First-principles data

Rh₂YB₂ [Fddd], keeping the CaRh₂B₂ lattice by OFR2 -> density of states N(E) averaged over approximately E_F ± 0.2 eV 0.428 states/eV per atom
Au₂RhSc [P4/mmm] by r2SCAN -> V/N 16.5 A^3/atom
AuSr₂Sb [Fm3̄m] by WC -> calculated band gap 0.56 eV
ZrAg₃LiSe₄ [P4̄3m] by r2SCAN -> heat of formation -0.80 eV atom⁻¹
WBaAs₃ [C2/m], at a pressure of 3 GPa by PBEsol (remark: without LO-TO splitting) -> highest optical phonon frequency at Γ 298 cm^-1
HfSrO₃ [R3̄], -1% biaxial strain parallel to (0001) by r2SCAN -> calculated band gap 5.29 eV [measured: unstrained HfSrO3 (cubic perovskite, Pm-3m): band gap = 6.1 eV]
ZnLa₂Si [Amm2] by r2SCAN -> V/N 26.7 A^3/atom
Al₃B₂As₅ [R3m] by SevenNet-l3i5 (machine-learned potential) -> heat of formation -0.14 eV atom⁻¹
CuNa₂RbO₂ [I4/mmm] by AM05 -> elastic stiffness coefficient c11 73.56 GPa, elastic stiffness coefficient c12 18.25 GPa, elastic stiffness coefficient c13 34.77 GPa, elastic stiffness coefficient c33 48.39 GPa, elastic stiffness coefficient c44 3.48 GPa
In₂O₃ [C2/m], -1.5% axial strain in the [100] direction by r2SCAN -> V/N 12.2 A^3/atom [measured: unstrained In2O3 (R-3c): volume = 12.61 Å³/atom (diffraction)]
VY₂PO₈ [I4̄m2] by PBEsol -> speed of sound (shear waves, polycrystal) 3.623 km/s, Debye temperature (elastic) 520.2 K
SnGa₂PdCa [I4mm] by PET-OMat-S (machine-learned potential) (remark: without LO-TO splitting) -> highest optical phonon frequency at Γ 180 cm^-1
Li₃Fr₂I₂Br₃ [C2/m] by GAM -> calculated band gap 3.73 eV
Cu₄AuZr [F4̄3m] by r2SCAN -> a 6.920 Å, density 10.87 g/cm3, ⟨d_NN⟩ 2.582 Å, shortest Cu nearest-neighbour distance 2.439 Å, d_max from Cu to its first coordination shell 2.454 Å
InB3N4 [P-43m], at 12 GPa by r2SCAN -> lowest optical phonon frequency at Γ (imaginary shown as negative) 281.2 cm^-1, κ_l,avg (300 K) 19.93 W/(m·K), mean phonon thermal conductivity κ_ph at 300 K, excluding phonon-isotope scattering 20.12 W/(m·K)
rock-salt ZrN, -1.5% biaxial strain parallel to (111) by HSE06 -> density of states N(E) averaged over approximately E_F ± 0.2 eV 0.278 states/eV per atom, mean Fermi speed 11.66 10⁵ m/s
3R-WS₂, +3% shear deformation between [11̄00] and [112̄0] by GFN1-xTB (tight binding) -> E_strain 3.998 meV atom⁻¹, shear stress τ 2.518 GPa
Cr4In [I4/m] by PBEsol (remark: without LO-TO splitting) -> highest optical phonon frequency at Γ 311 cm^-1
GaLuO₃ [R32] by r²SCAN+D3(BJ)-ATM -> lowest optical phonon frequency at Γ (imaginary shown as negative) 125.3 cm^-1, one-third of the trace of the high-frequency dielectric tensor 4.102, directionally averaged long-wavelength refractive index 2.025, linear birefringence (e-ray index minus o-ray index) -0.066
NaCsO [P4/nmm] by HSE06 -> V/N 22.4 A^3/atom
SiCO4 [P1] by PBEsol (remark: doubtful) -> hole effective mass (harmonic mean over directions) 4.013 m_0
AlZn₂AuTe₄ [I4̄2m], keeping the AgZn₂AlTe₄ lattice by r2SCAN (remark: without LO-TO splitting) -> highest optical phonon frequency at Γ 306 cm^-1
GaAgFr₂F₆ [Fm3̄m] by DD-PBE0 -> calculated band gap 6.97 eV
ZrBa₂Li₂Se₅ [C2/m] by r2SCAN -> avg. distance from Se to its 2 NNs 2.581 Å